Crystal & Symmetry & Functional & Bulk modulus B_0 [GPa] & experiment \\
\hline
Cl1 Cu2 S1 & #164 & DFT-r2SCAN & 32 & - \\
B1 Co1 & #62 & DFT-r2SCAN & 326 & - \\
In1 K3 Pt1 & #187 & DFT-r2SCAN & 11 & - \\
BaVO3 & P63/mmc & DFT-PBEsol & 131 & - \\
Cd1 P4 Zn1 & #9 & DFT-r2SCAN & 64 & - \\
Cs3 Ga2 Sb3 & #189 & r2SCAN+rVV10 & 19 & - \\
LuY6SbSe7 & F-43m & DFT-r2SCAN & 68 & - \\
In1 O4 V1 & #11 & r2SCAN+U & 121 & In1 O4 V1 (Cmcm): bulk modulus 69 GPa (powder, synchrotron X-ray diffraction in a diamond-anvil cell) \\
tetragonal Y2Ge2O7 & - & r2SCAN+rVV10 & 151 & - \\
N3 Sc4 & #166 & DFT-r2SCAN & 136 & - \\
Ba4 Cr1 Mo2 O12 Sc1 & #166 & DFT-r2SCAN & 167 & - \\
As1 Ge2 Si4 & #164 & r2SCAN+D4 & 57 & - \\
Bi2 O3 & #15 & r2SCAN+rVV10 & 33 & Bi2 O3 (alpha, monoclinic, P21/c): bulk modulus 85.4 GPa (powder, 300 K, high-pressure synchrotron XRD) \\
Al1 K1 N3 Ta1 & #9 & r2SCAN+rVV10 & 143 & - \\
I2 Nb1 S1 & #1 & r2SCAN+D4 & 20 & - \\
Ga1 In1 K2 Sn4 & #19 & r2SCAN+rVV10 & 38 & - \\
Fe1 Gd1 O3 & #161 & r2SCAN+U & 150 & Fe1 Gd1 O3 (Fe1 Gd1 O3-type perovskite, Pnma): bulk modulus 182 GPa (isothermal, from high-pressure compression) \\
Cs1 La2 O8 Rb1 Si2 & #4 & DFT-r2SCAN & 71 & - \\
CdGe2I6 & R-3 & r2SCAN+rVV10 & 18 & - \\
Bi2 Mg1 Pb2 & #164 & DFT-r2SCAN & 28 & - \\
Pd7 Te3 & #12 & DFT-r2SCAN & 108 & - \\
MgAl2O4 & Imma & DFT-r2SCAN & 211 & MgAl2O4 (spinel, Fd-3m): bulk modulus 196 GPa (from measured single-crystal elastic constants) \\
Ge2 Li2 Se2 Te1 & #166 & r2SCAN+rVV10 & 50 & - \\
Ag1 Cu3 O4 & #84 & r2SCAN+U & 162 & - \\